First-principles data

| Crystal | Symmetry | Case | Theory | Remark | Highest phonon wavenumber at q = 0 (without LO–TO splitting) [cm^-1] | experiment |
|---|---|---|---|---|---|---|
| Cd<sub>8</sub>S<sub>5</sub>Te<sub>3</sub> | No. 156 | - | PET-MAD-S 1.6 (machine-learned potential) | without LO-TO splitting | 290 | - |
| La2Mn2O3Se2 | I4/mmm | - | PET-OMat-S (machine-learned potential) | without LO-TO splitting | 464 | - |
| β-NiMn | - | +4.5% strain along [111], no Poisson relaxation | MEAM (force field) | without LO-TO splitting | 303 | - |
| LiRuF6 | P312 | +2.4% biaxial strain in the (0001) plane, other dimensions held | GGA-PBEsol | without LO-TO splitting | 636 | - |
| WC-type ZrTe | - | - | DFT-LDA | without LO-TO splitting | 217 | - |
| Sr<sub>4</sub>PtPd | No. 12 | - | optB88-vdW | without LO-TO splitting | 130 | - |
| Ti<sub>4</sub>Ta<sub>4</sub>SiGe<sub>3</sub> | No. 38 | biaxially strained by +2.4% in the (100) plane | MACE-MPA-0 (machine-learned potential) | without LO-TO splitting | 313 | - |
| LiInGe<sub>2</sub>O<sub>6</sub> | No. 146 | - | GGA-PBEsol | without LO-TO splitting | 721 | - |
| ZnSe | No. 225 | biaxially strained by +1% in the (001) plane | HSE | without LO-TO splitting | 69 | unstrained ZnSe (zincblende, F-43m): highest zone-centre phonon 207 cm⁻¹ (Raman scattering) |
| PtPd<sub>2</sub> | No. 63 | uniaxial strain ε = -4.5% along [001] | PET-OMat-S (machine-learned potential) | without LO-TO splitting | 210 | - |
| Cd2HgS2Te | P3m1 | - | GGA-PBEsol | without LO-TO splitting | 283 | - |
| rock-salt SrO | Fm-3m | +3.6% shear strain between [001] and [110] | rigid-ion Morse (force field) | without LO-TO splitting | 303 | unstrained SrO (Fm-3m): highest zone-centre phonon 224 cm⁻¹ |
| ZrGeO<sub>4</sub> | No. 65 | - | GGA-PBEsol | without LO-TO splitting | 781 | ZrGeO4 (I41/a): highest zone-centre phonon 802 cm⁻¹ (powder, Raman spectroscopy) |
| Pd<sub>2</sub>AgZn | No. 225 | at 4 GPa | BEEF-vdW | without LO-TO splitting | 193 | - |
| Sc2RuIn | P4/mmm | at 4.5 GPa | HSE | without LO-TO splitting | 325 | - |
| NbMnRu<sub>2</sub> | No. 123 | - | r²SCAN | without LO-TO splitting | 260 | - |